At the vdW-DF-cx level, TaWN (No. 156) shows a formation energy of -0.6 eV per atom.

At the PET-OMAD-S (machine-learned potential) level, AgBiS2 (R-3m) shows a formation energy of -0.3 eV per atom. Experiment gives AgBiS2 (phase not stated) a formation enthalpy of -118.6 kJ/mol (298 K, EMF).

At the PET-OMAD-S (machine-learned potential) level, Ti$_{3}$InN$_{4}$ (No. 221) shows a formation energy of -1.2 eV per atom.

At the SCAN level, Al$_{3}$BP$_{4}$ (No. 215) (remark: doubtful: it includes the strain energy of another functional's geometry) shows a formation energy of -0.5 eV per atom.

At the GGA-PBEsol level, AuPd2InSn2 (P-3m1) shows a formation energy of -0.3 eV per atom.

At the SevenNet-l3i5 (machine-learned potential) level, WGeV (No. 107) shows a formation energy of -0.1 eV per atom.

At the LDA level, ordered Sc$_{0.5}$Ga$_{0.5}$N (No. 166) shows a formation energy of -1.3 eV per atom.

At the AM05 level, Ta3Ru2W (P4/mmm) shows a formation energy of -0.3 eV per atom.

At the MACE-MPA-0 (machine-learned potential) level, TiRuNiAl (No. 99) shows a formation energy of -0.6 eV per atom.

At the r²SCAN level, ordered Ta$_{0.5}$Nb$_{0.5}$N (No. 187) shows a formation energy of -1.3 eV per atom.

According to GGA-PBEsol, WCu$_{2}$Pt (No. 123) has a formation energy of 0.3 eV per atom.

At the r²SCAN level, TaWMo$_{2}$ (No. 225) shows a formation energy of -0.1 eV per atom.

At the GGA-PBEsol level, Hf2TiN3 (I4/mmm) shows a formation energy of -2.0 eV per atom.

According to GGA-PBE, AgI (Fm-3m) has a formation energy of -0.3 eV per atom. Experimentally, AgI (phase not stated) has a formation enthalpy of -61.84 kJ/mol (298 K).

At the LDA level, Ni$_{3}$Y$_{2}$S$_{2}$ (No. 166) shows a formation energy of -1.0 eV per atom.

At the PET-MAD-S 1.6+D3(BJ) (machine-learned potential) level, LiAsCl$_{6}$ (No. 148) shows a formation energy of -1.0 eV per atom.

At the LDA level, ZrTaCN (No. 123) shows a formation energy of -1.4 eV per atom.

At the GGA-PBEsol level, TaRhRu$_{2}$ (No. 123) shows a formation energy of -0.3 eV per atom.

According to r²SCAN, B2 YCu has a formation energy of -0.3 eV per atom. Experimentally, it has a formation enthalpy of -39 kJ/mol.

At the r²SCAN level, AlTiCN (R3m) shows a formation energy of -1.0 eV per atom.

At the PET-OMat-S (machine-learned potential) level, PdPtGe (I-4m2) shows a formation energy of -0.4 eV per atom.

At the LDA level, GaAl$_{2}$N$_{3}$ (No. 156) shows a formation energy of -1.4 eV per atom.

At the BLYP+SOC level, alpha-TiAu (remark: doubtful: it includes the strain energy of another functional's geometry) shows a formation energy of -0.4 eV per atom.

At the SCAN level, ScYN2 (P4/nmm) (remark: doubtful: it includes the strain energy of another functional's geometry) shows a formation energy of -2.1 eV per atom.

At the GGA-PBE level, ScAu$_{2}$ (No. 139) shows a formation energy of -0.9 eV per atom. Experiment gives it a formation enthalpy of -250.2 kJ/mol (high-temperature direct synthesis calorimetry).

At the PET-OMAD-S (machine-learned potential) level, SrAlGeH (P3m1) shows a formation energy of -0.5 eV per atom.

At the PET-OMAD-S (machine-learned potential) level, ScAu2Mg (Fm-3m) shows a formation energy of -0.8 eV per atom.

At the r²SCAN level, cubic scandium(III) nitride shows a formation energy of -2.2 eV per atom. As measured, ScN (Fm-3m) has a formation enthalpy of -284.5 kJ/mol (single crystal, 298 K).

At the GGA-PBEsol level, GaBP$_{2}$ (No. 115) shows a formation energy of -0.2 eV per atom.

According to GGA-PBEsol, ordered Cs$_{0.5}$K$_{0.5}$HF$_{2}$ (No. 97) has a formation energy of -2.3 eV per atom.

At the LDA level, PtCd (No. 123) shows a formation energy of -0.3 eV per atom.

According to PET-OMat-S (machine-learned potential), MgCu$_{2}$S$_{2}$ (No. 139) has a formation energy of -0.4 eV per atom.